Simulation summary

* Sc2InN3 (P-3m1), +2% uniaxial strain along [0001]: DFT (r2SCAN) calculated direct band gap 2.373 eV
* ordered Ba3Si0.5Ge0.5O5 (I-42m), biaxially strained by -0.5% in the (110) plane: MACE-MPA-0 (machine-learned potential) E_strain 0.368 meV/atom, direction-averaged in-plane stress σ_ip (positive for tension) -0.668 GPa
* CrTi2N3 (P-3m1), ε_[0001] = +4.5%, uniaxial: DFT-PBE volume 10 Å3/atom
* Co7Mo3Nb3 (R3m), ε_[0001] = -1%, uniaxial: DFT (LDA) volume 12 Å3/atom
* SnSi2Ge3 (Imm2), under uniaxial strain of +1% in the [001] direction, other dimensions fixed: DFT (r2SCAN) (remark: without LO-TO splitting) top zone-centre optical mode 400 cm-1
* VS2, 2D sheet, uniaxial strain ε_yy = +1.5%, y in-plane and ⊥ shortest lattice vector: RPBE electronic density of states near the Fermi level (within about 0.2 eV) 0.283 states/eV per atom, near-E_F spin polarization -10.87 %, maximum site-projected spin moment 0.888 μ_B
* MgGeO3 (Cm): rigid-ion Morse (force field) volume 11 Å3/atom; vs measured: MgGeO3 (C2/c): volume = 10.88 Å³/atom (293 K, diffraction)
* Mn4Ni3Pd (Im-3m), +1% biaxial strain in the (111) plane: DFT (LDA) total magnetic moment per atom 0.0 Bohr magnetons per atom
* 2H-MoSSe (P63mc): r2SCAN+D3(BJ) total energy with respect to the P-6m2 configuration with 35% unlike-atom pairs -5.074 meV/atom
* WMoCo6 (P-6m2), at 5 GPa: DFT-PBE electronic density of states near the Fermi level (within about 0.2 eV) 0.711 states/eV per atom, near-E_F spin polarization -5.24 %, maximum site-projected spin moment 0.308 μ_B
* Zn5Ni4Pt (C2/m), ε_[100] = +1.5%, uniaxial: DFT-PBE volume 13 Å3/atom
* FeCsS2 (Immm), ε_[010] = +1.5%, uniaxial: DFT-PBEsol calculated direct band gap 0.894 eV
* 3R-RhCuO2, ε_[1-100] = +0.8%, uniaxial: DFT (r2SCAN) E_strain 0.344 meV/atom, stress along the uniaxial loading direction (positive for tension) 1.333 GPa
* Bi2YO4Cl (P4/mmm), ε_[001] = +2.25%, uniaxial: DFT-PBEsol E_strain 2.249 meV/atom, stress along the uniaxial loading direction (positive for tension) 1.909 GPa
* ordered Ga0.5Al0.5N (R3m), pressure: 0.5 GPa: HSE06@PBE calculated direct band gap 3.811 eV
* ZnTe (F-43m): DFT-PBE (remark: without LO-TO splitting) top zone-centre optical mode 173 cm-1; vs measured: highest zone-centre phonon = 177 cm⁻¹ (zinc blende, single crystal, 300 K, off-resonance Raman)